Calculated properties

According to DFT-PBEsol, MoFe$_{3}$B$_{4}$ in Cc, no. 9 has a net magnetic moment of 0.32 μB per atom.

According to WC, L21 Co$_{2}$MnGa has a net magnetic moment of 1.02 μB per atom. Experiment gives it a saturation moment per atom of 1.01 μB (cubic Heusler).

At the hybrid DFT (HSE06) level, MnCoNi$_{14}$ in Amm2, no. 38 (-3.6% [010] uniaxial strain, lateral dimensions fixed) shows a net magnetic moment of 1.07 μB per atom.

According to DFT-PBEsol, Mn$_{2}$CoInN in P4/mmm, no. 123 has a net magnetic moment of 0.67 μB per atom.

According to DFT-PBEsol, alpha-TeVO4 in P21/c has a net magnetic moment of 0.17 μB per atom.

At the DFT (r2SCAN) level, CoNi$_{2}$Ga in P4/mmm, no. 123 ((001)-plane biaxial strain: -3%) shows a net magnetic moment of 0.55 μB per atom.

According to SOGGA11, paramontroseite VO$_{2}$ ((010)-plane biaxial strain: -1.6%) has a net magnetic moment of 0.33 μB per atom.

At the OFR2 level, Mn$_{3}$N$_{2}$ in I4/mmm, no. 139 (under biaxial strain of +2% in the (001) plane, other dimensions fixed) (remark: not the ground state; doubtful: a control may not isolate what it is meant to, or may not be quite as described) shows a net magnetic moment of 1.67 μB per atom.

At the DFT (r2SCAN) level, InMnGe in P4/nmm, no. 129 shows a net magnetic moment of 1.22 μB per atom.

According to rVV10, AlB2-type CrB2 in P6/mmm (-0.5% uniaxial strain along [0001]) has a net magnetic moment of 0.00 μB per atom.

According to LAK, Co$_{7}$Sn in Fm$\bar{3}$m, no. 225 has a net magnetic moment of 1.50 μB per atom.

At the DFT (r2SCAN) level, Mn$_{2}$IrCo$_{2}$CuAl$_{2}$ in Fmm2, no. 42 shows a net magnetic moment of 1.17 μB per atom.

According to DFT-PBEsol, ZrMnPd$_{6}$ in P4/mmm, no. 123 (at the lattice parameters of TaMnPd$_{6}$) has a net magnetic moment of 0.52 μB per atom.

According to hybrid DFT (HSE06), PdCr$_{2}$Te$_{4}$ in C2/m, no. 12 (at the lattice parameters of PdTi$_{2}$Te$_{4}$) has a net magnetic moment of 0.88 μB per atom.

At the AM05 level, MnNi$_{5}$Ga$_{4}$ in P4/mmm, no. 123 (under an applied pressure of 10 GPa) shows a net magnetic moment of 0.41 μB per atom.

At the DFT-PBEsol level, Cr$_{2}$MoNb$_{2}$N$_{5}$ in P1, no. 1 shows a net magnetic moment of 0.31 μB per atom.

At the LDA (VWN) level, Cr$_{3}$Ge in Fm$\bar{3}$m, no. 225 shows a net magnetic moment of 0.00 μB per atom.

According to rVV10+SOC, IrNi$_{5}$ in P$\bar{6}$2m, no. 189 has a net magnetic moment of 0.55 μB per atom.

At the DFT (r2SCAN) level, CuIn$_{2}$PtO$_{6}$ in R3, no. 146 (at the lattice parameters of CuBi$_{2}$PtO$_{6}$) shows a net magnetic moment of 0.10 μB per atom.

According to PBEsol+SOC, DyCo3B2 in P6/mmm has a net magnetic moment of 0.85 μB per atom. Experimentally, it has a saturation moment per atom of 1.573 μB (magnetization at 4.2 K up to 7 T).

According to hybrid DFT (HSE06), W2Co3Cu in R-3m (on the lattice of Nb2Co3Cu) has a net magnetic moment of 1.21 μB per atom.

According to DFT-PBEsol, FeCoPtNi in P2/m, no. 10 (under biaxial strain of +2% in the (100) plane, other dimensions fixed) has a net magnetic moment of 1.38 μB per atom. When unstrained Fe0.25Co0.25Ni0.25Pt0.25 (alloy, Fm-3m) is measured, the saturation moment per atom is 1.456 μB (50 K, isothermal magnetization curve).

According to TM, YCr$_{2}$AlO$_{6}$ in R3, no. 146 (R3 configuration, 62% heteroatomic pairs) (remark: not the ground state) has a net magnetic moment of 0.60 μB per atom.

According to DFT (r2SCAN), Mg$_{5}$FeS$_{6}$ in C2/m, no. 12 has a net magnetic moment of 0.33 μB per atom.